ZnPb₂S₂Se (Cmc2₁), ε_biax = -1.5% in the (001) plane | WC | calculated electronic band gap: 0.82 eV
monoclinic Cu₂SiS₃, ε_biax = +3% in the (001) plane | HSE12 | electron effective mass m*: 0.26 m_0
Cd₄BeMgS₆ (Cm), lattice parameters set to MgBeHg₄S₆ values | DFT (r2SCAN) | reciprocal of the direction-averaged inverse hole effective mass: 0.543 m_0
C₃₀H₁₅IN₉ (P1), at 2 gigapascals | vdW-DF2 (remark: doubtful: the cell isn't fully relaxed) | mean atomic volume: 11.1 Å³ per atom [measured: C30H15IN9 (P1) at ambient pressure: volume = 12.37 Å³/atom (298 K, diffraction)]
LaMg₄Ba₃ (P4/mmm) | PET-OMat-S (machine-learned potential) | ΔHf: -0.05 eV per atom
InLa₂O₂ (I4/mmm), ε_biax = +0.8% in the (001) plane | DFT (r2SCAN) (remark: doubtful: the average over energy may be far from the value at the Fermi level itself, and can even change the other way) | near-Fermi-level density of states (DOS, window half-width ≈ 0.2 eV): 0.942 states/eV per atom
ordered SrZr₀.₅Hf₀.₅O₃ (Fm3̄m), lattice parameters set to Sr₂ZrTiO₆ values | hybrid DFT (HSE06) | calculated electronic band gap: 5.27 eV
Cd₁₂Ta (Im3̄) | OFR2 | near-Fermi-level density of states (DOS, window half-width ≈ 0.4 eV): 0.414 states/eV per atom